compound & symmetry & system & method & remark & result & lab value \\
\hline
rhombohedral PdFe & No. 166 & ε$_{biax}$ = -1% in the (0001) plane & DFT-PBEsol & - & N(E) within ~0.2 eV of E$_{F}$ 0.801 states/eV per atom; average band velocity magnitude at E$_{F}$ 4.019 10⁵ m/s; spin polarisation near the Fermi level -64.59 %; maximum site-projected spin moment 2.823 μ_B; energy difference ΔE with respect to the unstrained lattice 3.215 meV/atom; mean in-plane normal stress in the tension-positive convention -3.787 GPa & unstrained PdFe (CuAuI type, P4/mmm): ordered moment = 2.85 μB (for Fe) \\
cubic FePb$_{2}$TeO$_{6}$ & No. 225 & - & WC & - & magnetic moment 0.42 Bohr magnetons per atom & - \\
trigonal NbReTe$_{4}$ & No. 156 & - & rev-vdW-DF2 & - & heat of formation -0.05 eV per atom & - \\
InN & - & ε$_{biax}$ = -2% in the (10$\bar{1}$0) plane & PET-OMat-S (machine-learned potential) & - & energy difference ΔE with respect to the unstrained lattice 8.636 meV/atom; mean in-plane normal stress in the tension-positive convention -4.300 GPa & - \\
tetragonal Sb$_{2}$TaMoO$_{8}$ & No. 82 & - & RPBE & - & magnetic moment 0.08 Bohr magnetons per atom & - \\
trigonal Ge$_{3}$C & No. 156 & -2.4% axial strain along [11$\bar{2}$0] at fixed cross-section & GFN1-xTB (tight binding) & - & theoretical bandgap energy 0.00 eV & - \\
Fe2PtNi & Cmmm & - & PET-OMat-S (machine-learned potential) & - & B$_{0}$ 181 GPa & - \\
orthorhombic SnNiNaO$_{4}$ & No. 26 & - & PBE+U & - & average volume per atom 12.9 Å³ per atom & - \\
Ru5Ni3 & Pmm2 & -3.6% biaxial strain in the (001) plane & DFT-PBEsol & - & maximum first-shell bond length around nickel 2.700 angstrom; lattice strain perpendicular to the (001) planes 3.500 % & - \\
trigonal HgCdSSe & No. 156 & uniaxial [11$\bar{2}$0] strain of +0.75% & DFT-PBE & - & lattice parameter a 4.309 angstrom; c-axis lattice parameter 7.045 angstrom; density 6.182 g/cm^3; nearest-neighbor distance averaged over all atoms 2.622 angstrom; d$_{min}$(Se–first shell) 2.684 angstrom; maximum first-shell bond length around selenium 2.703 angstrom & - \\
rhombohedral FeNiOS & No. 160 & - & DFT (LDA) & doubtful: it includes the strain energy of another functional's geometry & heat of formation -0.62 eV per atom & - \\
trigonal AlSc$_{2}$In$_{3}$N$_{6}$ & No. 157 & - & PBE0 & - & theoretical minimum direct band gap 3.397 eV & - \\
GaCrS$_{2}$Cl$_{2}$ & - & 2D sheet & DFT-HSE06 & - & magnetic moment 0.50 Bohr magnetons per atom & - \\
rhombohedral Cd$_{4}$S$_{3}$Te & No. 166 & - & DFT-r2SCAN & - & N(E) within ~0.2 eV of E$_{F}$ 0.129 states/eV per atom & - \\
LaScHf2O7 & Immm & C2 order with 67% unlike pairs & DFT-PBEsol & doubtful: the cells may differ in a second way, such as a distortion that only some of them made, so their differences needn't come from the stated change & heat of formation -3.60 eV per atom & - \\
rhombohedral BiKTe$_{2}$ & No. 166 & ε$_{biax}$ = -0.8% in the (0001) plane & SevenNet-l3i5 (machine-learned potential) & - & average volume per atom 37.7 Å³ per atom & - \\
tetragonal AlGaCo$_{2}$ & No. 123 & ε$_{biax}$ = -0.8% in the (100) plane & PET-MAD-S 1.6 (machine-learned potential) & - & average volume per atom 11.2 Å³ per atom & - \\
tetragonal NbRbO$_{3}$ & No. 99 & - & PET-MAD-S 1.6 (machine-learned potential) & - & softest optical mode frequency at q = 0 (negative if unstable) 110.4 cm⁻¹ & - \\
monoclinic SnC$_{3}$O$_{8}$ & No. 12 & - & DFT-PBEsol & - & average volume per atom 9.4 Å³ per atom & - \\
monoclinic Ti$_{6}$CN$_{5}$ & No. 10 & ε$_{biax}$ = +0.8% in the (001) plane & CHGNet 0.3.0 (machine-learned potential) & - & energy difference ΔE with respect to the unstrained lattice 1.111 meV/atom; mean in-plane normal stress in the tension-positive convention 2.294 GPa & - \\
monoclinic Ni$_{2}$CoRuSi$_{8}$ & No. 10 & - & DFT-PBE & doubtful: it includes the strain energy of another functional's geometry & heat of formation -0.36 eV per atom & - \\
TaMoS2Se2 & P-6m2 & +2.4% biaxial strain in the (0001) plane & rev-vdW-DF2 & without LO-TO splitting & top zone-centre optical mode 385 cm⁻¹ & - \\
monoclinic BiCuCl$_{4}$ & No. 12 & - & r²SCAN+D3(BJ) & - & theoretical bandgap energy 0.85 eV & - \\
trigonal Mo$_{2}$Zr$_{2}$Se$_{3}$Te$_{5}$ & No. 156 & at the lattice parameters of W$_{2}$Mo$_{2}$Se$_{3}$Te$_{5}$ & DFT-PBE & - & N(E) within ~0.4 eV of E$_{F}$ 0.491 states/eV per atom & - \\
orthorhombic GeSi$_{4}$C$_{4}$Sn & No. 44 & ε$_{biax}$ = -1% in the (001) plane & DFT-PBE & doubtful & energy difference ΔE with respect to the unstrained lattice 2.497 meV/atom & - \\
NaSrNbBiO6 & F-43m & on the lattice of NaBaNbBiO6 & revPBE & - & theoretical bandgap energy 0.00 eV & - \\
paraelectric NbLiO$_{3}$ & - & - & HSEsol & - & theoretical minimum direct band gap 3.869 eV & NbLiO3 (R3c): smallest direct gap = 4.12 eV (optical absorption) \\
cubic ZnMg$_{3}$O$_{4}$ & No. 221 & under an applied pressure of 15 GPa & DFT-PBEsol & - & average volume per atom 8.8 Å³ per atom & - \\
trigonal InCu$_{3}$ & No. 164 & under an applied pressure of 2 GPa & DFT (LDA) & - & lattice parameter a 2.782 angstrom; c-axis lattice parameter 8.136 angstrom; density 9.303 g/cm^3; nearest-neighbor distance averaged over all atoms 2.520 angstrom; d$_{min}$(Cu–first shell) 2.446 angstrom; maximum first-shell bond length around copper 2.782 angstrom & - \\
PdAl & R-3m & on the lattice of AuAl & PBEsol+SOC & - & N(E) within ~0.2 eV of E$_{F}$ 0.383 states/eV per atom; average band velocity magnitude at E$_{F}$ 7.997 10⁵ m/s & - \\
tetragonal PtHfSiP & No. 129 & - & DFT-PBEsol & - & heat of formation -0.70 eV per atom & - \\
hexagonal SiO$_{2}$ & No. 180 & ε$_{biax}$ = +2% in the (0001) plane & DFT-PBEsol & - & electron band mass 0.52 m₀ & SiO2 (amorphous): electron mass = 0.5 m_e (film, tunnelling effective mass, thermally grown thin oxide, Fowler-Nordheim tunnelling) \\